monteponite (CdO) by MS2 => zone-centre transverse optical phonon frequency 262 cm⁻¹ [measured: zone-centre TO phonon = 270 cm⁻¹ (cubic)]
zinc-blende BP by PBE0 => lattice constant a 4.524 angstrom [measured: a = 4.538 Å (sphalerite, 298 K, low-temperature form)]
galena (PbS) by r2SCAN meta-GGA => aggregate Young's modulus 81.4 GPa, isotropic Poisson's ratio 0.266, c11 139 GPa, c12 17.8 GPa, c13 17.8 GPa, c33 139 GPa [measured: Young's modulus = 70.2 GPa (300 K, ultrasonic pulse-echo), Poisson's ratio = 0.267 (isotropic-solid value), C11 = 127 GPa (rock salt, 300 K), C12 = 29.8 GPa (galena, single crystal, 298 K)]
Ge₃La₅ (P6₃/mcm, no. 193) by vdW-DF3-opt2 => E_f -0.7 eV/atom
sulvanite Cu₃S₄V (P4̄3m, no. 215) by SCAN => calculated min. direct gap 1.57 eV
ilmenite NaBiO3 (R-3) by DFT (PBEsol) => lattice constant a 5.599 angstrom, cell length c 16.019 angstrom [measured: a = 5.567, c = 15.989 Å (diffraction)]
CeClMoO₄ (Pc, no. 7) by PBE+U => E_f -2.6 eV/atom
spinel LiO₄Ti₂ by BEEF-vdW => volume per atom 11 A^3/atom [measured: volume = 10.55 Å³/atom (diffraction)]
delta-Er₂S₃ by vdW-DF-cx => lattice constant a 10.027 angstrom, cell length b 3.933 angstrom, cell length c 17.322 angstrom, lattice parameter β 98.69 degrees
YbPO4 (I41/amd) by HSEsol => volume per atom 11 A^3/atom [measured: volume = 11.52 Å³/atom (diffraction)]
Ca₂O₇Ta₂ (C2, no. 5) by PBE0 => volume per atom 13 A^3/atom [measured: Ca2O7Ta2 (Fd-3m): volume = 12.67 Å³/atom (diffraction)]
aragonite-type CO₃Sr by HSE06 hybrid DFT => volume per atom 13 A^3/atom [measured: volume = 12.95 Å³/atom (diffraction)]
RhAs3 (Im-3) by DFT-LDA => K_0 139 GPa [measured: bulk modulus = 130 GPa (skutterudite)]
chalcopyrite CuGaS₂ by B3LYP (remark: without LO-TO splitting) => highest-frequency Γ mode without LO–TO splitting 344 cm⁻¹ [measured: highest zone-centre phonon = 372 cm⁻¹ (chalcopyrite, Raman spectroscopy)]
CGeV₂ (P6₃/mmc, no. 194) by LAK => K_0 195 GPa [measured: bulk modulus = 165 GPa (MAX phase)]
Rh2O3 (R-3c) by B3LYP => calculated min. direct gap 2.94 eV [measured: Rh2O3 (III, Pbca): band gap = 1.2 eV]
zinc-blende InSb (F-43m), on the r2SCAN+rVV10 structure by HSE06 hybrid DFT (remark: on the structure from r²SCAN+rVV10) => ε_∞ 14.1 [measured: electronic permittivity = 15.3 (cubic)]
cubic AsB by r2SCAN meta-GGA (remark: of the electrons alone, at long wavelengths) => refractive index 3.05, n_max − n_min 0.000 [measured: refractive index = 3.02 (single crystal, at 778 nm, Brewster angle)]
B₄W (P6₃/mmc, no. 194) by rev-vdW-DF2 => c33 969 GPa, c44 150 GPa, c66 217 GPa
CaNO₂Ta (Pmc2₁, no. 26), r²SCAN-relaxed geometry by mBJ => calculated min. direct gap 2.62 eV [measured: CaNO2Ta (perovskite, Pnma): band gap = 2.4 eV]
pyrite-type NiSe2 (Pa-3) by optB88-vdW => net spin moment 0.0 Bohr magnetons per atom
CuFeSe₂ (P4̄2m, no. 111) by DFT (PBEsol) => E_f -0.2 eV/atom
Tl2Hg3Se4 (C2/c) by PBE+D3 => volume per atom 28 A^3/atom [measured: volume = 27.26 Å³/atom (293 K, diffraction)]
Br₂Mn (P3̄m1, no. 164) by vdW-DF3-opt2 => Mn spin magnetic moment m_s 4.35 μB [measured: ordered moment = 5 μB (trigonal, for Mn, 1.35 K)]
CsCl-type HoRh by HSEsol => volume per atom 19 A^3/atom [measured: volume = 19.44 Å³/atom (diffraction)]
rhombohedral Sb (R3̄m, no. 166) by HSE06+D3, Reuss's bound, as under hydrostatic pressure => K_0 48 GPa [measured: bulk modulus = 38.3 GPa (298 K, isothermal)]
Zr2Co (I4/mcm) by BLYP => volume per atom 19 A^3/atom [measured: volume = 18.62 Å³/atom (diffraction)]
gamma-CuI (F-43m) by DFT (PBE) => volume per atom 28 A^3/atom [measured: volume = 29.08 Å³/atom (diffraction)]
CrF₃ (R3̄c, no. 167) by rev-vdW-DF2 => Cr spin magnetic moment m_s 2.32 μB [measured: ordered moment = 3 μB (rhombohedral VF3 type, for Cr, neutron diffraction)]
Au₂Zr (I4/mmm, no. 139) by BLYP => net spin moment 0.0 Bohr magnetons per atom
rhombohedral CsGeI₃ by HSE06+D3 => lattice constant a 8.235 angstrom, cell length c 10.340 angstrom [measured: a = 8.358, c = 10.61 Å (293 K, diffraction)]
Mn₂O₄Si (Pnma, no. 62) by HSE06+D3 (remark: D3 may have made this false) => lattice constant a 10.464 angstrom, cell length b 6.237 angstrom, cell length c 4.875 angstrom [measured: a = 10.599, b = 6.253, c = 4.901 Å (neutron powder diffraction, on the paper's own axes)]